Simulation summary

KMnSbI6 (P312), neutral I vacancy, 27-atom cell
functional: HSEsol
remark: doubtful
calculated largest eigenvalue gap in the neighborhood of the Fermi level: 1.403 eV

InN2Sc (P3m1), Ca dopant on a Sc site (site 2 of 2), 1 in 8
functional: N12-SX
calculated largest eigenvalue gap in the neighborhood of the Fermi level: 1.857 eV
calculated E_gap (HOMO-LUMO): 0.000 eV
net spin magnetisation per cell: 0.999 μ_B
maximum local spin moment: 0.229 μ_B

KNaTeBr6 (P312), neutral Br vacancy, 27-atom cell
functional: HSE06 hybrid DFT
remark: doubtful
calculated largest eigenvalue gap in the neighborhood of the Fermi level: 1.581 eV

Cd3PbSe2Te2 (Cm), As dopant on a Te site (next to 4 Cd), 1 in 8
functional: DFT-LDA
calculated largest eigenvalue gap in the neighborhood of the Fermi level: 0.774 eV
calculated E_gap (HOMO-LUMO): 0.000 eV

GaAl3P2As2 (R3m), neutral F interstitial, 32-atom cell
functional: HSE06 hybrid DFT
calculated largest eigenvalue gap in the neighborhood of the Fermi level: 2.067 eV
calculated E_gap (HOMO-LUMO): 0.000 eV

In7Te10 (R32), Cu dopant on an In site (site 3 of 3), 1 in 14
functional: DD-r2SCANH
calculated largest eigenvalue gap in the neighborhood of the Fermi level: 1.850 eV
calculated E_gap (HOMO-LUMO): 1.850 eV

wurtz-stannite Cu2HgS4Si, Ti dopant on a Hg site, 1 in 4
functional: HSE06 hybrid DFT
remark: doubtful
calculated largest eigenvalue gap in the neighborhood of the Fermi level: 1.197 eV

AlGa7N5P3 (Pm), neutral native N interstitial, 32-atom cell
functional: B3LYP
calculated largest eigenvalue gap in the neighborhood of the Fermi level: 0.926 eV
calculated E_gap (HOMO-LUMO): 0.926 eV
net spin magnetisation per cell: 1 μ_B
maximum local spin moment: 0.346 μ_B

wolframite-type ScNbO4 (P2/c), Li substituting for Sc, 1 in 8
functional: GGA-PBEsol
calculated largest eigenvalue gap in the neighborhood of the Fermi level: 3.586 eV
calculated E_gap (HOMO-LUMO): 0.000 eV
measured: undoped ScNbO4 (monoclinic wolframite-type, P2/c): band gap 4.8 eV (powder, UV-vis diffuse reflectance)

Ga5In2P7 (Cm)
functional: r2SCAN meta-GGA
calculated largest eigenvalue gap in the neighborhood of the Fermi level: 1.736 eV
calculated E_gap (HOMO-LUMO): 1.736 eV

Ga6Al2N5P3 (Pm)
functional: HSE06 hybrid DFT
calculated largest eigenvalue gap in the neighborhood of the Fermi level: 0.926 eV
calculated E_gap (HOMO-LUMO): 0.926 eV

LuO2 (C2/m), Ti substituting for Lu, 1 in 8
functional: r2SCAN+rVV10
calculated largest eigenvalue gap in the neighborhood of the Fermi level: 0.839 eV
calculated E_gap (HOMO-LUMO): 0.000 eV